Calculations on the lanthanum platinum boride LaPt3B in P4mm, #99 with PET-OMat-S (machine-learned potential) yield an elastic stiffness constant C44 of 51.51 GPa, a ν (Hill average) of 0.349, a longitudinal sound speed in the polycrystalline material of 4.024 km/s, an aggregate shear-wave velocity V_S of 1.935 km/s and a Θ_D (elastic) of 251.9 K.
With SevenNet-0 (machine-learned potential), we obtain for Mg2ZrTiIr2Zn2 in P-4m2, #115 a volume per atom of 16.4 Å³/atom.
With r2SCAN, we obtain for the Ca-Pd-Al-Ga compound CaPd5AlGa in Cmcm, #63 a volume per atom of 15.8 Å³/atom.
Calculations on the Ti-Ir-Rh-Ga compound TiIrRhGa in I-4m2, #119 with PET-MAD-S 1.6 (machine-learned potential) yield an elastic stiffness constant C44 of 100.6 GPa, a ν (Hill average) of 0.305, a longitudinal sound speed in the polycrystalline material of 5.191 km/s, an aggregate shear-wave velocity V_S of 2.751 km/s and a Θ_D (elastic) of 377.6 K.
Calculations on SiSn in P3m1, #156 (-2.25% (0001) biaxial strain) with HSE06 yield a calculated lowest direct band-gap energy E_dir of 1.409 eV.
Calculations on wolframite InTaO4 (+2% (010) biaxial strain) with WC yield a volume per atom of 12.4 Å³/atom. When unstrained InTaO4 (P2/c) is measured, the volume is 11.98 Å³/atom (diffraction).
Calculations on Ga4AlP3As2 in Imm2 with LDA (remark: doubtful: it includes the strain energy of another functional's geometry) yield a formation energy from the elements of -0.40 eV per atom.
Calculations on the gallium aluminum antimonide GaAlSb2 in P-4m2, #115 (P-4m2-type order, 22% pairs of dissimilar atoms) with r2SCAN yield a volume per atom of 29.2 Å³/atom.
Calculations on VBBiO in P4/nmm, #129 with SevenNet-0 (machine-learned potential) yield a wavenumber of the lowest-lying optical phonon at the Brillouin zone centre (negative if imaginary) of -310.1 cm^-1.
With SevenNet-0 (machine-learned potential), we obtain for the Ta-Ru-Ir-Co compound Ta2Ru3IrCo2 in Pmm2, #25 a Voigt–Reuss–Hill shear modulus of 52.93 GPa, a Hill-averaged Young's modulus of 148.3 GPa, a ν (Hill average) of 0.401, a longitudinal sound speed in the polycrystalline material of 4.724 km/s, an aggregate shear-wave velocity V_S of 1.921 km/s and a Θ_D (elastic) of 267.9 K.
With HSE06, we obtain for SrNbNO2 in Ima2, #46 a calculated lowest direct band-gap energy E_dir of 2.733 eV. Measurements on SrNbNO2 (perovskite, I4/mcm) find a band gap of 1.8 eV (powder, UV-vis diffuse reflectance spectroscopy).
Calculations on ZrNbSe3Te in Pm (+3% biaxial strain in the (001) plane, other dimensions held) with HSE12s yield a calculated band gap of 0.00 eV.
With SOGGA11, we obtain for Y2WMoSi2C in Cm, #8 ([001] axis strained uniaxially by +1%) an average DOS within approximately ±0.2 eV of the Fermi level of 0.280 states/eV per atom, an E_strained − E_unstrained of 0.768 meV atom⁻¹ and a uniaxial stress σ (positive in tension) of 1.536 GPa.
Calculations on the lithium cadmium indium selenide LiCdInSe3 in Cm, #8 with PBEsol yield a calculated lowest direct band-gap energy E_dir of 1.048 eV.
Calculations on Al2Ga3N3As2 in C2 (-3% biaxial strain in the (001) plane) with HSE06 yield a volume per atom of 14.1 Å³/atom.
Calculations on MoRh3Pt4 in I4/mmm with LAK yield an average DOS within approximately ±0.2 eV of the Fermi level of 1.238 states/eV per atom.
With PBEsol+DMFT, we obtain for the Co-Pd compound Co5Pd2 in C2/m, #12 a maximum PM-phase persistent d-shell moment of 1.297 Bohr magnetons, a largest instantaneous d-shell moment m_inst of 1.776 Bohr magnetons and a QP mass enhancement of 3.593.
With GLLB-SC, we obtain for the barium lead telluride BaPb2Te3 in P-3m1, #164 (-1% (0001) biaxial strain) a directionally averaged hole effective mass (harmonic mean) of 0.333 m₀.
With PET-OMAD-S (machine-learned potential), we obtain for the Fe-Co-Al-Ga compound Fe2CoAl2Ga2 in Fmmm, #69 (-4.5% (001) biaxial strain) an E_strained − E_unstrained of 69.07 meV atom⁻¹ and a mean in-plane normal stress in the tension-positive convention of -21.12 GPa.
With r2SCAN, we obtain for the aluminum nickel sulfide Al3NiS6 in R-3, #148 (in the V3NiS6 lattice) an average DOS within approximately ±0.2 eV of the Fermi level of 0.339 states/eV per atom, a spin polarisation in the vicinity of the Fermi level of 89.65 % and a highest spin moment of any atom of 0.953 Bohr magnetons.
With PBEsol, we obtain for the calcium strontium tantalum oxide Ca3SrTa2O9 in P-3m1, #164 a volume per atom of 14.9 Å³/atom.
With r²SCAN-L, we obtain for Si3C2Sn in P3m1, #156 an average DOS within approximately ±0.4 eV of the Fermi level of 0.109 states/eV per atom.
Calculations on the rubidium potassium iodide RbK3I4 in Cmmm, #65 with r2SCAN yield an aggregate shear-wave velocity V_S of 1.406 km/s and a Θ_D (elastic) of 130.0 K.
With r2SCAN, we obtain for HgBe7S5Se3 in P3m1, #156 a volume per atom of 16.7 Å³/atom.
Calculations on the Fe-Co-Au compound FeCo3Au3 in Cm, #8 ([100] axis strained uniaxially by +3%) with PBEsol yield a length of lattice vector a of 11.51 Å, a lattice parameter b of 2.702 Å, a lattice parameter c of 6.607 Å, a calculated density of 14.30 g/cm3, an average nearest-neighbour interatomic distance of 2.510 Å and a minimum first-shell distance around Au of 2.632 Å.
With PBEsol, we obtain for Al3PAs2 in I-4m2, #119 a wavenumber of the lowest-lying optical phonon at the Brillouin zone centre (negative if imaginary) of 88.22 cm^-1, a relative permittivity ε_r (electronic contribution, averaged over directions) of 9.150 and a long-wavelength index of refraction (isotropic average) of 3.025.
With PBEsol, we obtain for the manganese nitride Mn4N in Pm-3m, #221 (+3% (110) biaxial strain) (remark: doubtful) a calculated density of 7.415 g/cm3, an average nearest-neighbour interatomic distance of 2.007 Å, a minimum first-shell distance around Mn of 1.857 Å, a d_max from Mn to its first coordination shell of 2.687 Å and a strain perpendicular to the (110) plane of -1.719 %. When unstrained Mn4N (Pm-3m) is measured, the density is 6.789 g/cm³ (X-ray density).
With PBEsol, we obtain for Ru2SiGe in P21, #4 (in the Fe2SiGe lattice) (remark: doubtful: the gap is so narrow that the bands may be crossed or inverted) a calculated lowest direct band-gap energy E_dir of 0.235 eV. In the lab, unstrained RuSi0.5Ge0.5 (alloy, P213) shows a band gap of 0.2 eV (electrical transport).
With LDA, we obtain for FeRuPt4Ni4 in P4mm an average DOS within approximately ±0.2 eV of the Fermi level of 1.477 states/eV per atom, a spin polarisation in the vicinity of the Fermi level of -32.46 % and a highest spin moment of any atom of 2.682 Bohr magnetons.
With PBEsol, we obtain for the strontium hafnium bismuth oxide Sr2HfBiO6 in P21/c, #14 a volume per atom of 14.5 Å³/atom.
With optB88-vdW, we obtain for the Ti-Ir compound TiIr2 in Cmmm, #65 an average DOS within approximately ±0.2 eV of the Fermi level of 0.642 states/eV per atom.
Calculations on Mn2Pd4InSb in R-3m with r2SCAN yield a volume per atom of 16.4 Å³/atom.